Rb2LaBiTe4 (rubidium lanthanum bismuth telluride) (space group P2/m, no. 10) by BLYP => heat of formation -1.13 eV per atom
Sr2AgSb (strontium silver antimonide) (space group R-3m, no. 166) by rMS-RPBEl => heat of formation -0.68 eV per atom
CdGa4P4Se (space group R3m, no. 160) by WC (remark: doubtful: it includes the strain energy of another functional's geometry) => heat of formation -0.40 eV per atom
AlBP2 (space group P3m1, no. 156) by HSE => heat of formation -0.31 eV per atom
Ti2Si5C7 (space group R3m, no. 160) by PET-OMat-S+D3(BJ) (machine-learned potential) => heat of formation -0.17 eV per atom
ordered Hf0.5Ti0.5O2 (space group Pmn21, no. 31) by TPSS (remark: doubtful: it includes the strain energy of another functional's geometry) => heat of formation -3.30 eV per atom [measured: HfTiO4 (orthorhombic alpha-PbO2 type, disordered, Pbcn): formation enthalpy = -2034 kJ/mol (powder, 298 K, oxide-melt solution calorimetry with tabulated oxide enthalpies)]
SrLaIr (space group P3m1) by r²SCAN => heat of formation -0.46 eV per atom
Nb-Ti-Mo compound Nb2TiMo3 (space group Cmm2, no. 35) by HSE (remark: doubtful: it includes the strain energy of another functional's geometry) => heat of formation -0.01 eV per atom
Ga5N2As3 (space group Imm2, no. 44) by r2SCAN+SOC (remark: doubtful: it includes the strain energy of another functional's geometry) => heat of formation -0.29 eV per atom
Y-Au-Al compound YAuAl2 (space group Cmcm, no. 63) by r²SCAN => heat of formation -0.74 eV per atom
Hf-Ti-Ag compound HfTiAg (space group P4/nmm, no. 129) by optB88-vdW => heat of formation -0.07 eV per atom
ZrSn2Se6 (space group R-3) by LDA => heat of formation -0.59 eV per atom
MgAg2SiS4 (space group I-42m, no. 121) by GGA-PBEsol => heat of formation -0.65 eV per atom
InGa6As4Sb3 (space group Cm, no. 8) by r2SCAN+D3(BJ)-ATM => heat of formation -0.30 eV per atom
PbSn5Se6 (lead tin selenide) (space group C2/m, no. 12) by r2SCAN+rVV10 => heat of formation -0.48 eV per atom
TiWSi (space group Pnma) by PET-OMat-S (machine-learned potential) => heat of formation -0.54 eV per atom
Cd3Al3Sb2AsSe3 (space group Cm, no. 8) by r²SCAN => heat of formation -0.59 eV per atom
TaZnGe2 (tantalum zinc germanide) (space group P4/nmm, no. 129) by r2SCAN+SOC => heat of formation 0.02 eV per atom
BaHfAs2 (barium hafnium arsenide) (space group P63/mmc, no. 194) by optB88-vdW => heat of formation -1.15 eV per atom
Mg-Zr-Au compound MgZr2Au3 (space group P4/mmm, no. 123) by r2SCAN-L => heat of formation -0.49 eV per atom
NaAlSe2S (space group Cm, no. 8) by PET-OMAD-S (machine-learned potential) => heat of formation -0.65 eV per atom
Y-Rh-Pd compound Y4Rh3Pd (space group P4/mmm, no. 123) by LDA => heat of formation -0.84 eV per atom
W-Ni compound WNi2 (space group Cmcm, no. 63) by r2SCAN+rVV10 => heat of formation -0.04 eV per atom
Ba4SbTe2Br (space group I4/mmm) by HSE => heat of formation -1.90 eV per atom